DFT-PBEsol predicts that Pd3Nb (#194) has a volume per atom of 15.0 Å³/atom. When Pd3Nb (I4/mmm) is measured, the volume is 15.01 Å³/atom (diffraction).

rev-vdW-DF2 gives SnPbS4 (P3m1) (2 + 2 superlattice) a volume per atom of 23.6 Å³/atom.